Calculated properties

crystal  space group  case  theory  remark  electron affinity [eV]  experiment
ZrPI  P3m1  2D slab, 1 layer  LDA  doubtful  4.9  -
wurtzite AlAs(11-20) surface  P6₃mc  6.1 Å film  HSE06  -  4.2  AlAs (F-43m): electron affinity 3.5 eV (300 K)
In2SeS  R3m  sheet, 3 layers  r2SCAN+D4  doubtful  4.8  -
half-Heusler YPtBi(110) surface  -  4.8 Å film  PBE  -  3.4  -
Cd₂HgSeTe₂(11-20) surface  P3m1  9.0 Å film  LDA  -  4.5  -
wurtzite H₄NF(10-10) surface  -  7.5 Å film  HSEsol  -  0.7  -
scheelite-type YVO₄(001) surface  I4₁/a  8.5 Å film  PBE  -  4.6  -
Y₂ScAlO₆(11-20) surface  P-6m2  5.3 Å film  LAK  -  1.8  -
ordered InAs₀.₅Sb₀.₅(11-20) surface  P3m1  8.9 Å film  PBEsol  -  4.0  -
Al₄P₂AsSb(010) surface  Cm  8.1 Å film  PBEsol  -  4.3  -
trigonal SbI₃  -  2D slab, 2 layers  HSE06  -  3.8  -
Sr₂H₃I(11-20) surface  P-3m1  6.4 Å film  r2SCAN  -  0.9  -
ordered GaTe₀.₂₅S₀.₇₅  -  2D slab  vdW-DF-cx  doubtful  4.1  -
Bi₂O₂Se(100) surface  I4/mmm  3.9 Å film  r2SCAN  -  3.3  -
SiO₂  -  (110)-oriented film, about 12 Å thick, with S for the outermost O  PBEsol  -  3.8  -
ordered Cd₀.₅Zn₀.₅Se(11-20) surface  P3m1  8.4 Å film  HSE06@PBE  -  4.0  -
GaN(10-10) surface  -  11.0 Å film  PBEsol  -  4.1  electron affinity 4.06 eV ((10-10) face, scanning tunnelling spectroscopy in vacuum)
SnPtS4  P2/m  sheet, 3 layers  LDA  -  5.2  -
HfSnO4  Cmmm  (100) surface, 6.8 Å film  HSE06@PBE  -  5.5  -
zinc-blende SiGe  F-43m  (110) surface, 21.5 Å film, hydrogen-capped  PBE  -  3.7  -
Cu2S  P43212  (001) surface, 7.8 Å film  r2SCAN  -  3.5  Cu2S (P21/c): electron affinity 4.2 eV (p-type)
ordered In₀.₅Ga₀.₅Sb(11-20) surface  P3m1  4.5 Å film  PBE  -  3.5  -
scotlandite (PbSO₃)  -  (010) surface plane, 10.6 Å film  HSE06@PBE  -  2.7  -
sinoite (Si₂N₂O)  -  (110) surface plane, 14.2 Å film  PBE+D2  -  3.0  -
TiSiC₂(11-20) surface  P3m1  4.9 Å film  PBE  -  3.8  -
CuPt-ordered In₀.₅Al₀.₅P(11-20) surface  -  6.1 Å film  PBE+D3(BJ)  -  4.8  -
PbSn₄Se₅(110) surface  I4/mmm  12.0 Å film  PBEsol  -  3.7  -
K₂MgH₂F₂(001) surface  I4/mmm  6.6 Å film  PBE  -  0.8  -
Pb₇S₆Se(110) surface  C2/m  8.3 Å film  r2SCAN+rVV10  -  3.5  -
Bi₂Sb₂SeTe₅  C2/m  2D slab, 1 layer  r2SCAN+rVV10  -  4.4  -
ZnO(10-10) surface  -  11.4 Å film  PBEsol  -  5.1  electron affinity 4.6 eV (single crystal, (10-10) face, sputtered and annealed, extrapolated to time zero after annealing, ARUPS)
B₂AlAsSb₂(11-20) surface  P3m1  7.6 Å film  HSE06+D3(BJ)  -  4.2  -